Rb2Pt3US6 (Fmmm): calculated and measured properties

Volume: expt.: 24.43 Å³/atom (100 K, diffraction) | calculated: DFT-r2SCAN 25.41 Å³/atom